DFT results

formula, symmetry, case, method, share of the lattice thermal conductivity that is tunnelling between modes at 300 K by the Boltzmann equation in a learned potential [%], share of the heat-carrying phonons' scattering that is by four-phonon collisions at 300 K by the Boltzmann equation in a learned potential [%], free path beyond which half of the heat is carried at 300 K by the Boltzmann equation in a learned potential [nm], lattice thermal conductivity along a at 300 K by the Boltzmann equation in a learned potential [W/(m K)], lattice thermal conductivity along b at 300 K by the Boltzmann equation in a learned potential [W/(m K)], lattice thermal conductivity along c at 300 K by the Boltzmann equation in a learned potential [W/(m K)], observed
delafossite copper indium oxide, -, "temperature: 300, grain: 50", "Boltzmann equation in PET-OMat, on a structure that the potential relaxed and DFT didn't", 0.62, 9.5, 71.6, 13.65, 13.65, 26.59, -
K3OI, Pm-3m, temperature: 300, "Boltzmann equation in PET-MAD, on a structure that the potential relaxed and DFT didn't", 13.00, 28.0, 4.1, 0.90, 0.90, 0.90, -
magnesium iron fluoride (MgFeF5), Amm2, temperature: 300, "Boltzmann equation in PET-OMat, on a structure that the potential relaxed and DFT didn't", 18.58, 18.0, 2.4, 5.62, 2.53, 1.37, -
hafnium germanate (HfGeO4), Cmmm, "temperature: 300, grain: 20", "Boltzmann equation in PET-MAD, on a structure that the potential relaxed and DFT didn't", 1.46, 3.8, 56.4, 17.18, 23.35, 26.25, -
mercury indium telluride (HgIn2Te4), Pmn21, temperature: 300, "Boltzmann equation in PET-MAD, on a structure that the potential relaxed and DFT didn't", 3.10, 13.6, 70.2, 1.89, 1.17, 1.74, -
MgGa2GeP4, I-42m, temperature: 300, "Boltzmann equation in PET-MAD, on a structure that the potential relaxed and DFT didn't", 0.39, 7.6, 353.0, 30.69, 30.69, 29.79, -
rubidium gallium germanide (Rb4Ga4Ge19), P-43n, temperature: 300, "Boltzmann equation in PET-MAD, on a structure that the potential relaxed and DFT didn't", 13.79, 15.8, 37.8, 1.95, 1.95, 1.95, -
scandium pyrosilicate (Sc2Si2O7), C2/m, temperature: 300, "Boltzmann equation in PET-MAD, on a structure that the potential relaxed and DFT didn't", 4.11, 10.2, 41.0, 10.54, 9.11, 10.83, "thermal conductivity = 9.3 W/(m K) (polycrystal, 295 K, steady-state thermoreflectance)"
LaBi3Ge3Se9S3, Cc, temperature: 300, "Boltzmann equation in PET-MAD, on a structure that the potential relaxed and DFT didn't", 40.70, 8.5, 23.7, 0.31, 0.36, 0.37, -
potassium magnesium vanadium oxide (K2MgV2O7), P-421m, temperature: 300, "Boltzmann equation in PET-MAD, on a structure that the potential relaxed and DFT didn't", 45.13, 20.4, 1.9, 1.26, 1.26, 0.56, -
MgNiO2, P4/mmm, temperature: 300, "Boltzmann equation in PET-OMat, on a structure that the potential relaxed and DFT didn't", 2.42, 5.7, 130.9, 23.87, 23.87, 22.22, -
Be3Se2S, I-4m2, temperature: 300, "Boltzmann equation in PET-MAD, on a structure that the potential relaxed and DFT didn't", 0.20, 5.0, 215.5, 80.27, 80.27, 49.62, -